DFT results

DFT (LDA) gives triclinic SrBaB₂Se₅ [P1] (fixed BaSrB₂S₅ cell) a calculated minimum direct band gap of 1.782 eV.
DFT-PBEsol gives BeCdSi2P4 [I-4] a calculated minimum direct band gap of 1.324 eV.
B3LYP predicts that wurtzite-stannite Cu₂MgSiSe₄ (strained +6.75% in shear between [010] and [100]) has a calculated minimum direct band gap of 2.397 eV.
DFT (r2SCAN) predicts that rhombohedral ordered Hg₀.₂Cd₀.₈S₀.₄Se₀.₆ [R3m] has a calculated minimum direct band gap of 0.626 eV.
DD-RSH-CAM predicts that orthorhombic ordered K₀.₅Rb₁.₅PdH₂ [Amm2] (-2.4% axial strain along [010] at fixed cross-section) has a calculated minimum direct band gap of 2.628 eV.
hybrid DFT (HSE06) predicts that trigonal GaGeO₃ [P3̄1m] (ε_[112̄0] = -2.4%, uniaxial) has a calculated minimum direct band gap of 4.189 eV.
DFT-PBEsol gives VIrSi [F-43m] a calculated minimum direct band gap of 0.870 eV.
hybrid DFT (HSE06) gives orthorhombic Zn₃SnMgO₅ [Imm2] (remark: doubtful) a calculated minimum direct band gap of 1.067 eV.
HSEsol predicts that orthorhombic SnSrSeTe [Pmm2] has a calculated minimum direct band gap of 0.904 eV.
MGGAC gives orthorhombic ThCa₂S₄ [Cmmm] a calculated minimum direct band gap of 3.409 eV.
hybrid DFT (HSE06) gives Sr2AlNbO6 [Fm-3m] a calculated minimum direct band gap of 4.610 eV.
hybrid DFT (HSE06) gives Hg3ZnS3Te [R3m] a calculated minimum direct band gap of 0.683 eV.
B1WC gives tetragonal ordered Ga₀.₇₅Al₀.₂₅N [I4̄2m] (ε_[001] = -4.5%, uniaxial) a calculated minimum direct band gap of 3.477 eV. Experiment gives Ga0.75Al0.25N (alloy, P63mc) a band gap of 3.95 eV (film, 106 nm, 300 K, spectroscopic ellipsometry).
hybrid DFT (HSE06) gives monoclinic ordered BeZnSe₀.₅Te₁.₅ [Cm] a calculated minimum direct band gap of 2.474 eV and a hole effective mass (harmonic mean over directions) of 0.292 m_0.
HISS predicts that cubic copper(I) tetracyanoborate [P4̄3m] (biaxially strained by -2.4% in the (001) plane) has a calculated minimum direct band gap of 5.600 eV.
DFT (LDA) predicts that cubic InIrZrMg [F4̄3m] (ε_[110] = +3%, uniaxial) has a calculated minimum direct band gap of 1.174 eV.